{"compound": "lanthanum aluminum antimonide (LaAl2Sb)", "space_group": "#123", "method": "HSE06", "computed bandgap [eV]": 0.0}
{"compound": "Ta4WC2N3", "space_group": "#156", "method": "SevenNet-0 (machine-learned potential)", "polycrystalline shear modulus in the Voigt-Reuss-Hill approximation [GPa]": 111.3, "VRH Young's modulus [GPa]": 294.0, "elastic tensor component C11 [GPa]": 414.1, "elastic tensor component C12 [GPa]": 166.8, "elastic tensor component C13 [GPa]": 181.3, "elastic tensor component C33 [GPa]": 622.4}
{"compound": "La-Pt-Al compound La2PtAl", "space_group": "#38", "method": "PBEsol", "density of electronic states g(E) within roughly 0.2 eV on either side of the Fermi level [states/eV per atom]": 1.166, "average Fermi velocity [10⁵ m/s]": 2.416, "polycrystalline shear modulus in the Voigt-Reuss-Hill approximation [GPa]": 7.26, "VRH Young's modulus [GPa]": 20.99, "intraband plasma frequency ω_p (isotropic average) [eV]": 3.083, "product of resistivity and electron mean free path, averaged over directions [10⁻¹⁶ Ω m²]": 15.56}
{"compound": "scandium titanium palladium nitride (ScTi2PdN)", "space_group": "#140", "method": "PBEsol", "resistivity ρ at 300 K [micro-ohm cm]": 54}
{"compound": "Ag4CdN2", "space_group": "R-3m", "method": "LDA", "E_f [eV/atom]": 0.9}
{"compound": "MgGa2SiAs4", "space_group": "#121", "method": "r²SCAN+D3(BJ)-ATM", "E_f [eV/atom]": -0.4}
{"compound": "hafnium platinum sulfide (Hf2PtS6)", "space_group": "#164", "method": "rVV10", "m_e* [m₀]": 0.59}
{"compound": "LuClI2", "space_group": "#11", "method": "rVV10", "bulk modulus B_0 [GPa]": 19}
{"compound": "titanium tin telluride (TiSnTe4)", "space_group": "#156", "system": "at the lattice parameters of ZrSnTe4", "method": "LDA", "computed bandgap [eV]": 0.0}
{"compound": "rocksalt sodium fluoride", "method": "PET-OMat-S+D3(BJ) (machine-learned potential)", "average volume per atom [Å^3/atom]": 12, "experimental value": "volume 12.49 Å³/atom (341 K, diffraction)"}
{"compound": "ordered In0.5Ga0.5As0.25P0.75", "space_group": "#160", "system": "at a pressure of 0.5 GPa", "method": "PBEsol", "remark": "without LO-TO splitting", "maximum zone-center phonon frequency (no LO-TO splitting) [cm^-1]": 461}
{"compound": "ReSTe", "space_group": "F-43m", "method": "MACE-MPA-0 (machine-learned potential)", "E_f [eV/atom]": -0.4}
{"compound": "NaMgAsO4", "space_group": "#82", "method": "HSE06", "average volume per atom [Å^3/atom]": 15}
{"compound": "layered lithium cobalt dioxide", "method": "SCAN+rVV10", "average volume per atom [Å^3/atom]": 8, "experimental value": "volume 8.04 Å³/atom (298 K, diffraction)"}
{"compound": "Al5Sb3Se3", "space_group": "Pmm2", "method": "PBEsol", "remark": "without LO-TO splitting", "maximum zone-center phonon frequency (no LO-TO splitting) [cm^-1]": 403}
{"compound": "IrPTe", "space_group": "#31", "method": "PET-OMat-S+D3(BJ) (machine-learned potential)", "bulk modulus B_0 [GPa]": 162}
{"compound": "Cs4H4S2TeSe", "space_group": "#8", "method": "evGW0@r²SCAN", "computed bandgap [eV]": 5.3}
{"compound": "LaCu2SiAs", "space_group": "I4mm", "method": "HSE06", "computed bandgap [eV]": 0.0}
{"compound": "Mg4Mn4Si3Ge", "space_group": "I4mm", "system": "+0.5% uniaxial strain along [110]", "method": "HISS", "remark": "not the ground state", "net magnetic moment μ [μB/atom]": 1.4}
{"compound": "Na3BaCa2P2Sb", "space_group": "#38", "method": "AM05", "E_f [eV/atom]": -0.7}
{"compound": "Mg4SeO3", "space_group": "#221", "method": "r2SCAN", "computed bandgap [eV]": 4.1}
{"compound": "gold lead arsenide (AuPbAs)", "space_group": "#160", "method": "r2SCAN", "remark": "doubtful: the gap is so narrow that the bands may be inverted", "m_e* [m₀]": 0.14}
{"compound": "Mg-Cu-Al compound MgCu2Al", "space_group": "#12", "method": "PBEsol", "density of electronic states g(E) within roughly 0.4 eV on either side of the Fermi level [states/eV per atom]": 0.242, "frequency of the highest optical mode at Γ in the computed cell [cm^-1]": 327.8}
{"compound": "BaCaB2O5", "space_group": "#5", "method": "r2SCAN", "m_e* [m₀]": 0.64}